Task: estimate the DFT (PBEsol) result for LiAsCr4O8 [I-4m2] (+0.5% biaxial strain in the (001) plane).
Answer: lattice constant c 8.101 Å, ρ 4.761 g cm⁻³, average nearest-neighbor distance ⟨d_NN⟩ 1.977 Å, minimum distance from Li to its nearest neighbors 1.986 Å, d_max from Li to its first coordination shell 1.987 Å and strain perpendicular to the (001) plane -0.837 %

Task: estimate the DFT (PBE) result for IrLaRbO4 [I4mm] (-1% biaxial strain in the (100) plane).
Answer: lattice constant c 12.70 Å, ρ 7.888 g cm⁻³, average nearest-neighbor distance ⟨d_NN⟩ 2.138 Å, minimum distance from Rb to its nearest neighbors 2.547 Å, d_max from Rb to its first coordination shell 2.901 Å and strain perpendicular to the (100) plane 1.496 %

Task: estimate the DFT (PBE) result for In6MoTa [P4/mmm] (+0.5% biaxial strain in the (100) plane).
Answer: lattice constant c 9.438 Å, ρ 9.503 g cm⁻³, average nearest-neighbor distance ⟨d_NN⟩ 2.990 Å, minimum distance from Ta to its nearest neighbors 2.990 Å, d_max from Ta to its first coordination shell 3.204 Å and strain perpendicular to the (100) plane -0.480 %

Q: What does DFT (PBEsol) give for NbTi2HfN4 [P4mm] (+0.75% biaxial strain in the (100) plane)?
A: The lattice constant c is 8.732 Å, the ρ is 8.528 g cm⁻³, the average nearest-neighbor distance ⟨d_NN⟩ is 2.115 Å, the minimum distance from Ti to its nearest neighbors is 2.036 Å, the d_max from Ti to its first coordination shell is 2.233 Å and the strain perpendicular to the (100) plane is -0.493 %.

Task: estimate the PBE+D3(BJ) result for InBi3S3Se3 [R3m] (-1% biaxial strain in the (001) plane).
Answer: lattice constant c 55.95 Å, ρ 6.928 g cm⁻³, average nearest-neighbor distance ⟨d_NN⟩ 2.779 Å, minimum distance from Bi to its nearest neighbors 2.725 Å, d_max from Bi to its first coordination shell 3.057 Å and strain perpendicular to the (001) plane 1.091 %

Task: estimate the DFT-LDA result for TiNbSr2O6 [P4/mmm] (+1.5% biaxial strain in the (100) plane).
Answer: lattice constant c 7.969 Å, ρ 5.511 g cm⁻³, average nearest-neighbor distance ⟨d_NN⟩ 2.115 Å, minimum distance from O to its nearest neighbors 1.952 Å, d_max from O to its first coordination shell 2.005 Å and strain perpendicular to the (100) plane -0.719 %

Q: What does DFT (PBE) give for HfTaV4 [R-3m] (-1.5% biaxial strain in the (11-20) plane)?
A: The lattice constant c is 25.04 Å, the ρ is 9.919 g cm⁻³, the average nearest-neighbor distance ⟨d_NN⟩ is 2.641 Å, the minimum distance from V to its nearest neighbors is 2.484 Å, the d_max from V to its first coordination shell is 3.123 Å and the strain perpendicular to the (11-20) plane is 2.446 %.

Task: estimate the DFT (PBEsol) result for KPtS6I [P312] (-1.5% biaxial strain in the (10-10) plane).
Answer: lattice constant c 7.285 Å, ρ 3.868 g cm⁻³, average nearest-neighbor distance ⟨d_NN⟩ 2.447 Å, minimum distance from Pt to its nearest neighbors 2.340 Å, d_max from Pt to its first coordination shell 2.347 Å and strain perpendicular to the (10-10) plane 1.285 %

Task: estimate the DFT (PBEsol) result for LuSi2NbO8 [I-4m2] (+3.6% biaxial strain in the (100) plane).
Answer: lattice constant c 6.140 Å, ρ 5.527 g cm⁻³, average nearest-neighbor distance ⟨d_NN⟩ 1.729 Å, minimum distance from O to its nearest neighbors 1.650 Å, d_max from O to its first coordination shell 1.672 Å and strain perpendicular to the (100) plane -1.745 %

Task: estimate the PBE+D3(BJ) result for AuI [P42/ncm] (remark: doubtful).
Answer: lattice constant c 13.78 Å and average nearest-neighbor distance ⟨d_NN⟩ 2.637 Å
Measurements on it find a = 4.35, c = 13.73 Å (tetragonal, powder).

Q: What does DFT (PBE) give for Pd2FeMn [I-4m2] (remark: doubtful)?
A: The lattice constant c is 8.088 Å.

Q: What does DFT (PBE) give for InMo3Te3 [P63/m] (+2% uniaxial strain along [11-20])?
A: The lattice constant c is 4.600 Å, the ρ is 6.971 g cm⁻³, the average nearest-neighbor distance ⟨d_NN⟩ is 2.865 Å, the minimum distance from Mo to its nearest neighbors is 2.653 Å, the d_max from Mo to its first coordination shell is 2.889 Å and the average Poisson strain is -0.464 %.
When unstrained InMo3Te3 (P63/m) is measured, c = 4.581 Å.

Task: estimate the r2SCAN meta-GGA result for Ca3LaGe8 [P-4m2] (-0.5% biaxial strain in the (100) plane).
Answer: lattice constant c 13.78 Å, ρ 4.933 g cm⁻³, average nearest-neighbor distance ⟨d_NN⟩ 2.664 Å, minimum distance from Ca to its nearest neighbors 3.149 Å, d_max from Ca to its first coordination shell 3.429 Å and strain perpendicular to the (100) plane 0.457 %

Q: What does r2SCAN meta-GGA give for delafossite AgTaN2 [R-3m] (+1% biaxial strain in the (11-20) plane)?
A: The lattice constant c is 19.09 Å, the ρ is 9.618 g cm⁻³, the average nearest-neighbor distance ⟨d_NN⟩ is 2.106 Å, the minimum distance from Ag to its nearest neighbors is 2.123 Å, the d_max from Ag to its first coordination shell is 2.123 Å and the strain perpendicular to the (11-20) plane is -0.484 %.
In the lab, unstrained AgTaN2 (R-3m) shows a = 3.141, c = 18.81 Å (powder).

Q: What does rev-vdW-DF2 give for BAs [P63/mmc] (+1.5% uniaxial strain along [11-20]) (remark: doubtful)?
A: The lattice constant c is 7.428 Å.

Task: estimate the DFT (PBEsol) result for TaGe2 [I4/mmm] (+3% uniaxial strain along [100]).
Answer: lattice constant c 8.413 Å, ρ 11.22 g cm⁻³, average nearest-neighbor distance ⟨d_NN⟩ 2.756 Å, minimum distance from Ge to its nearest neighbors 2.753 Å, d_max from Ge to its first coordination shell 2.830 Å and average Poisson strain -0.830 %
When unstrained TaGe2 (CrSi2 type, P6222) is measured, the density is 11.392 g/cm³ (X-ray density).

Task: estimate the DFT-LDA result for ScGaAl2O6 [R3] (+3.6% biaxial strain in the (10-10) plane).
Answer: lattice constant c 13.87 Å, ρ 4.495 g cm⁻³, average nearest-neighbor distance ⟨d_NN⟩ 1.899 Å, minimum distance from Sc to its nearest neighbors 2.011 Å, d_max from Sc to its first coordination shell 2.249 Å and strain perpendicular to the (10-10) plane -2.539 %

Q: What does DFT (PBEsol) give for Bi4P2Te5Se [P3m1] (+2% biaxial strain in the (10-10) plane)?
A: The lattice constant c is 23.37 Å, the ρ is 7.526 g cm⁻³, the average nearest-neighbor distance ⟨d_NN⟩ is 2.918 Å, the minimum distance from P to its nearest neighbors is 2.755 Å, the d_max from P to its first coordination shell is 2.903 Å and the strain perpendicular to the (10-10) plane is -1.488 %.

Task: estimate the DFT (PBEsol) result for BiScO3 [P3m1] (remark: doubtful).
Answer: lattice constant c 5.967 Å

Q: What does DFT (PBEsol) give for PbGe2C [R3m] (-0.8% biaxial strain in the (11-20) plane)?
A: The lattice constant c is 18.96 Å, the ρ is 7.417 g cm⁻³, the average nearest-neighbor distance ⟨d_NN⟩ is 2.170 Å, the minimum distance from C to its nearest neighbors is 1.966 Å, the d_max from C to its first coordination shell is 1.966 Å and the strain perpendicular to the (11-20) plane is 0.455 %.

Task: estimate the DFT (PBEsol) result for GaSc2YN4 [I4/mmm] (-3% biaxial strain in the (100) plane).
Answer: lattice constant c 8.562 Å, ρ 5.636 g cm⁻³, average nearest-neighbor distance ⟨d_NN⟩ 2.101 Å, minimum distance from Sc to its nearest neighbors 2.131 Å, d_max from Sc to its first coordination shell 2.353 Å and strain perpendicular to the (100) plane 2.127 %

Q: What does DFT (PBE) give for Ruddlesden–Popper Ru2Sr3O7 [I4/mmm] (-2% uniaxial strain along [100])?
A: The lattice constant c is 20.59 Å, the ρ is 6.019 g cm⁻³, the average nearest-neighbor distance ⟨d_NN⟩ is 2.126 Å, the minimum distance from Sr to its nearest neighbors is 2.458 Å, the d_max from Sr to its first coordination shell is 2.820 Å and the average Poisson strain is 0.419 %.
Experimentally, unstrained Ru2Sr3O7 (I4/mmm) has a = 3.887, c = 20.732 Å (295 K, powder X-ray diffraction).

Task: estimate the DFT (PBE) result for La2SSe2 [P-6m2] (-2.4% biaxial strain in the (10-10) plane).
Answer: lattice constant c 9.211 Å, ρ 4.533 g cm⁻³, average nearest-neighbor distance ⟨d_NN⟩ 2.887 Å, minimum distance from S to its nearest neighbors 2.675 Å, d_max from S to its first coordination shell 2.684 Å and strain perpendicular to the (10-10) plane 2.466 %

Q: What does DFT (PBE) give for Zn3AuMn4 [P4/mmm] (-0.5% uniaxial strain along [100])?
A: The lattice constant c is 12.19 Å, the ρ is 8.762 g cm⁻³, the average nearest-neighbor distance ⟨d_NN⟩ is 2.645 Å, the minimum distance from Mn to its nearest neighbors is 2.617 Å, the d_max from Mn to its first coordination shell is 3.368 Å and the average Poisson strain is 0.234 %.

Task: estimate the rev-vdW-DF2 result for h-BN [P63/mmc] (+1.6% uniaxial strain along [11-20]).
Answer: lattice constant c 6.553 Å, ρ 2.277 g cm⁻³, average nearest-neighbor distance ⟨d_NN⟩ 1.449 Å, minimum distance from B to its nearest neighbors 1.449 Å, d_max from B to its first coordination shell 1.463 Å and average Poisson strain -0.136 %
As measured, unstrained BN (hexagonal (layered), P63/mmc) has a = 2.504, c = 6.661 Å. As measured, unstrained BN (layered, graphite-like, P63/mmc) has a density of 2.25 g/cm³.

Q: What does DFT (PBE) give for ZrHfGe2O8 [I-4] (-0.5% uniaxial strain along [110])?
A: The lattice constant c is 10.66 Å, the ρ is 7.066 g cm⁻³, the average nearest-neighbor distance ⟨d_NN⟩ is 1.851 Å, the minimum distance from Zr to its nearest neighbors is 2.143 Å, the d_max from Zr to its first coordination shell is 2.294 Å and the average Poisson strain is 0.167 %.

Task: estimate the DFT (PBEsol) result for Si2CGe [I-42d] (-0.75% biaxial strain in the (100) plane).
Answer: lattice constant c 9.547 Å, ρ 3.956 g cm⁻³, average nearest-neighbor distance ⟨d_NN⟩ 2.040 Å, minimum distance from Ge to its nearest neighbors 2.358 Å, d_max from Ge to its first coordination shell 2.360 Å and strain perpendicular to the (100) plane 0.562 %

Task: estimate the r2SCAN meta-GGA result for D022 Pd3Nb (+2.4% biaxial strain in the (100) plane).
Answer: lattice constant c 8.222 Å, ρ 11.00 g cm⁻³, average nearest-neighbor distance ⟨d_NN⟩ 2.754 Å, minimum distance from Pd to its nearest neighbors 2.754 Å, d_max from Pd to its first coordination shell 2.882 Å and strain perpendicular to the (100) plane -3.033 %
When unstrained Pd3Nb (I4/mmm) is measured, a = 3.87, c = 7.96 Å (diffraction).

Task: estimate the r2SCAN meta-GGA result for AlScYLaO6 [R3] (+1.6% biaxial strain in the (10-10) plane).
Answer: lattice constant c 13.55 Å, ρ 5.462 g cm⁻³, average nearest-neighbor distance ⟨d_NN⟩ 2.018 Å, minimum distance from O to its nearest neighbors 1.904 Å, d_max from O to its first coordination shell 2.299 Å and strain perpendicular to the (10-10) plane -1.027 %

Task: estimate the DFT (PBE) result for La2FeCoSi2 [P-4m2] (-1.5% biaxial strain in the (100) plane).
Answer: lattice constant c 7.287 Å, ρ 6.338 g cm⁻³, average nearest-neighbor distance ⟨d_NN⟩ 2.543 Å, minimum distance from La to its nearest neighbors 3.012 Å and d_max from La to its first coordination shell 3.445 Å

Q: What does DFT (PBE) give for RbO3Cl [R3m] (+1.6% uniaxial strain along [1-100]) (remark: doubtful)?
A: The lattice constant c is 9.049 Å.
In the lab, unstrained RbO3Cl (G0_7 type, R3m) shows a = 6.09, c = 8.13 Å.

Q: What does r2SCAN meta-GGA give for GeSi5N8 [I-4] (+3% biaxial strain in the (100) plane)?
A: The lattice constant c is 6.727 Å, the ρ is 3.812 g cm⁻³, the average nearest-neighbor distance ⟨d_NN⟩ is 1.760 Å, the minimum distance from N to its nearest neighbors is 1.741 Å, the d_max from N to its first coordination shell is 1.855 Å and the strain perpendicular to the (100) plane is -2.938 %.